- InAs [P6$_3$mc], with the lattice vectors of InSb: r2SCAN lowest optical phonon frequency at Γ (imaginary shown as negative) 50.49 1/cm
- HfPtSe$_4$ [P1]: rev-vdW-DF2 theoretical smallest direct gap 0.446 eV
- Ba$_2$Ag$_3$Se$_2$S$_2$ [I4/mmm]: WC DOS near E$_F$ (about ±0.2 eV) 0.250 states/eV per atom
- Nb$_4$Ga$_3$ [P6/mmm]: HSE12 DOS near E$_F$ (about ±0.2 eV) 0.402 states/eV per atom
- Nb$_4$Ir$_3$Rh [Pmmm]: PBEsol volume 15.5 Å3/atom
- BaGe$_2$Te$_3$ [P-3m1]: r2SCAN harmonic average of the effective mass of holes over crystal directions 1.750 m_e
- NiMgAs [F-43m], with the lattice vectors of NiZnAs: AM05 net spin moment 0.00 μB/atom
- In$_2$Ga$_2$PAs$_3$ [Cmm2], P1 ordering, 67% unlike pairs: HSE06 energy relative to the ordered Cmm2 structure 0.511 meV atom⁻¹
- MgAsP [C222], under +1.5% shear between [001] and [010]: DSH theoretical bandgap energy 1.81 eV
- Rh2Ga2Sn [P-3m1]: PET-OMAD-S (machine-learned potential) bulk modulus K 138 GPa
- 15R-ZnS: HISS theoretical bandgap energy 3.96 eV; vs expt.: ZnS (zincblende, F-43m): band gap 3.54 eV (300 K, direct)
- Ruddlesden-Popper Sr$_2$SnO$_4$ [I4/mmm], under 6 GPa pressure: PBEsol m$_e$* 0.36 m_e
- Mo$_2$Ru$_5$ [R-3m]: r²SCAN+SOC DOS near E$_F$ (about ±0.2 eV) 1.114 states/eV per atom
- Pd8Sn3Pb [Pm], -3% uniaxial strain along [100]: vdW-DF-C09 DOS near E$_F$ (about ±0.4 eV) 0.379 states/eV per atom
- chalcopyrite MgSiP$_2$: MVS m$_e$* 0.34 m_e
- C$_7$H$_7$ClO$_4$ [P-1], under biaxial strain of +4.5% in the (010) plane: rVV10 volume 10.5 Å3/atom; vs expt.: unstrained C7H7ClO4 (P-1): volume 10.36 Å³/atom (120 K, diffraction)
- Na$_2$InH$_5$ [P4/mmm]: r2SCAN formation energy 0.04 eV/atom
- La$_4$CoAg$_2$ [C2/m], under 6 GPa pressure: HSE06 volume 24.6 Å3/atom
- RuSn$_4$ [P3$_1$21]: rev-vdW-DF2 theoretical bandgap energy 0.00 eV
- W$_2$RuPt$_2$Si$_4$ [P3m1]: OFR2 theoretical bandgap energy 0.00 eV
- YAl3B2N6 [P3m1], at 10 GPa: GLLB-SC harmonic average of the effective mass of holes over crystal directions 0.921 m_e
- MgC$_2$ [P4$_2$/mnm]: HSE06 theoretical bandgap energy 3.79 eV
- Ti3VPt2Si3 [P3m1]: rMS-RPBEl (remark: doubtful: the average over energy may be far from the value at the Fermi level itself, and can even change the other way) DOS near E$_F$ (about ±0.2 eV) 0.682 states/eV per atom
- LiVIrAl [F-43m]: HISS m$_e$* 1.20 m_e
- Cd$_2$Hg$_3$ZnSe$_6$ [Cm], under 4 GPa pressure: HSE06 theoretical smallest direct gap 0.783 eV
- Zr3Ru2Si4 [C2/m]: PET-OMat-S (machine-learned potential) Voigt–Reuss–Hill shear modulus 73.37 GPa, E$_{Hill}$ 190.2 GPa, Hill-averaged Poisson ratio 0.296, v$_L$ (polycrystal) 6.214 km/s, transverse sound velocity v$_t$ of the polycrystalline aggregate 3.345 km/s, Debye temperature from elastic wave velocities 436.3 K
- RuFe2ZnC [P4/mmm]: WC net spin moment 0.78 μB/atom
- Ga$_3$Al$_5$P$_7$As [R3m], under biaxial strain of -0.75% in the (0001) plane: MACE-MPA-0 (machine-learned potential) strain energy 1.393 meV atom⁻¹, average in-plane normal stress (+ tensile, − compressive) -1.419 GPa
- C$_8$H$_6$O$_4$S$_2$W [P-1]: rev-vdW-DF2 m$_e$* 3.17 m_e
- Nb$_5$Pb [Cmmm], (010) biaxial strain, ε$_∥$ = +1%, ε$_⊥$ = 0: r²SCAN+SOC DOS near E$_F$ (about ±0.2 eV) 0.795 states/eV per atom
- CoNi$_2$Pd [P4/mmm]: PBEsol orbital magnetic moment of the most magnetic element 0.078 μB
- RbYbBr$_3$ [Pm-3m]: DD-PBE0 (remark: 4f levels left out) theoretical smallest direct gap 6.872 eV